First-principles data

HP3-SiS₂ (+0.8% (001) biaxial strain) was studied in PET-OMat-S (machine-learned potential) (remark: without LO-TO splitting), where its highest optical phonon frequency at Γ equals 527 cm⁻¹. Experimentally, unstrained SiS2 (bulk chain structure of edge-sharing tetrahedra, Ibam) has a highest zone-centre phonon of 630 cm⁻¹ (Raman).
Within DFT-LDA, monoclinic MgSiO₃ (P2₁/m, monoclinic) (remark: without LO-TO splitting) is found to have a highest optical phonon frequency at Γ of 1035 cm⁻¹. When MgSiO3 (R-3) is measured, the highest zone-centre phonon is 802 cm⁻¹ (powder, 293 K, Raman spectroscopy).
Within GGA-PBEsol, GeSi2 (P-3m1) (at 1 GPa) (remark: without LO-TO splitting) is found to have a highest optical phonon frequency at Γ of 494 cm⁻¹.
BaZnGa (P-6m2) was studied in r²SCAN (remark: without LO-TO splitting), where its highest optical phonon frequency at Γ equals 178 cm⁻¹.
Ba6S5Te (C2/m) was studied in GGA-PBEsol (remark: without LO-TO splitting), where its highest optical phonon frequency at Γ equals 216 cm⁻¹.
rhombohedral BaCa₂SeO₆ (R3̄, rhombohedral) (+2% (0001) biaxial strain, out-of-plane dimension fixed) was studied in HSE (remark: without LO-TO splitting), where its highest optical phonon frequency at Γ equals 683 cm⁻¹.
tetragonal NiAgIn₄ (P4/mmm, tetragonal) was studied in r²SCAN (remark: without LO-TO splitting), where its highest optical phonon frequency at Γ equals 187 cm⁻¹.
tetragonal Ti₂NbSi₂ (P4/mbm, tetragonal) was studied in GGA-PBEsol (remark: without LO-TO splitting), where its highest optical phonon frequency at Γ equals 473 cm⁻¹.